Compound  Space group  System  measured  Theory  Remark  Result
orthorhombic Bi1 Br1 Cd1 Se2  Pnma  -  volume 27.14 Å³/atom (293 K, diffraction)  HSE06+D3  -  volume 26 Å³ per atom
orthorhombic Bi1 La3 O6  Ibca  -  -  MPB, on r2SCAN with the gap of HSE06  -  least pitch of two waveguides at 532 nm 818 nm
triclinic Cs1 Ge1 S5 Ta1  P-1  -  -  r2SCAN+rVV10  -  shear modulus 14 GPa; Young's modulus 34 GPa
monoclinic Ba2 Ca1 Rh1  C2/m  spin-orbit: if heavy  -  anisotropic Eliashberg theory in r2SCAN  -  superconducting temperature by anisotropic Eliashberg theory in r2SCAN, with any correction for spin-orbit coupling 0.0 K
hexagonal Al1 N2 Ti3  P63/mmc  -  -  phonons alone in r2SCAN, at 300 K  -  mean free path of electrons at 300 K in r2SCAN 3.6 nm
(001) monoclinic Li5 O5 Ta1 surface  C2/m  -  -  r²SCAN  -  surface energy 0.8 J/m²
cubic Mg1 Te4 Zn3  P-43m  -  Mg1 Te4 Zn3 (alloy, F-43m): band gap 2.4 eV (UV-vis-NIR transmittance)  HSE  -  calculated least direct gap 2.37 eV
alpha-calcium  -  -  -  GGA-PBEsol  -  phonon-limited resistivity at 300 K along the best direction 10.67 μΩ cm; ratio of the highest to the lowest resistivity by direction 1.00; phonon-limited resistivity at 77 K by Ziman's formula 2.07 μΩ cm; rise of the phonon-limited resistivity with temperature at 300 K 0.348 % per K; Drude lifetime of the electrons at 300 K 27.2 fs; plasma energy in PBEsol 4.11 eV
cubic La4 Te3  I-43d  -  -  r2SCAN+rVV10, for the best-conducting or the mean polarisation  above a zero of ε1 at 2.43 eV that is too damped to count  energy of the lowest plasmon for the best-conducting or the mean polarisation 12.09 eV
rhombohedral Mn3 O6 W1  R-3  double counting: following, bands: pbesol, kelvin: 600  -  PBEsol+DMFT at 600 K  -  magnetic ions' share of the states at the poorer edge of the gap by DMFT, taken as 0 if there is no gap or a wide band sets it 1 %
benitoite (BaTiSi3O9)  -  -  bulk modulus 117.9 GPa (benitoite, low-pressure hexagonal, single crystal, single-crystal X-ray diffraction compression)  r2SCAN, Reuss's bound at 300 K  -  Reuss bulk modulus at 300 K by r2SCAN 116.3 GPa
monoclinic Cd3 In1 Li6  P21/m  -  -  r²SCAN  -  density 4.54 g/cm³; energy above competing phases 18 meV/atom; cohesive energy 1.76 eV/atom; states at Fermi level 0.29 per eV per atom
tetragonal Au8 Ca1 Pd4  I4/mmm  -  -  r²SCAN  -  formation energy -0.3 eV per atom
tetragonal O2 Sc2 Sr1  I4/mmm  -  -  GGA-PBEsol  -  shear modulus 24 GPa; Young's modulus 61 GPa
(110) monoclinic I1 Pr3 S8 Si2 surface  C2/c  -  -  r2SCAN+rVV10  -  surface energy 0.6 J/m²
HfCuGe2  P4/nmm  -  -  Meep, on r2SCAN  -  wire-grid extinction ratio at 248 nm 31.8 dB; wire-grid transmittance at 248 nm 48 %